DFT results

## Sc$_4$FeSeS$_2$ (space group #10)
DFT-r2SCAN results
compression modulus: 87 GPa

## La$_2$CCl$_2$ (space group #164)
PET-OMat-S+D3(BJ) (machine-learned potential) results
compression modulus: 37 GPa

## Cr4N (space group Pm-3m)
DFT-r2SCAN results
compression modulus: 298 GPa

## Zr2FeIr (space group P4/mmm)
DFT-PBEsol results
compression modulus: 183 GPa

## lanthanum niobate (space group #141)
DFT-PBEsol results
compression modulus: 117 GPa
experiment: LaNbO4 (C2/c): bulk modulus 111 GPa (high-pressure study to 3.3 GPa)

## Mo2CrNbN4 (space group P-3m1)
HSE12s results
compression modulus: 350 GPa

## ZrMo$_3$ (space group #225)
PET-OMat-S (machine-learned potential) results
compression modulus: 195 GPa

## Ba$_2$VO$_4$ (space group #139)
DFT-PBEsol results
compression modulus: 116 GPa

## tetragonal rutile tin dioxide
DFT-r2SCAN results
compression modulus: 208 GPa
experiment: bulk modulus 212.3 GPa (rutile)

## RbGdSeS (space group P2/m)
DFT-PBEsol results
compression modulus: 41 GPa

## Au$_2$Cu$_3$NiSn$_2$ (space group #38)
MACE-MPA-0 (machine-learned potential) results
compression modulus: 103 GPa

## CsPo (space group P63/mmc)
PET-MAD-S 1.6 (machine-learned potential) results
compression modulus: 13 GPa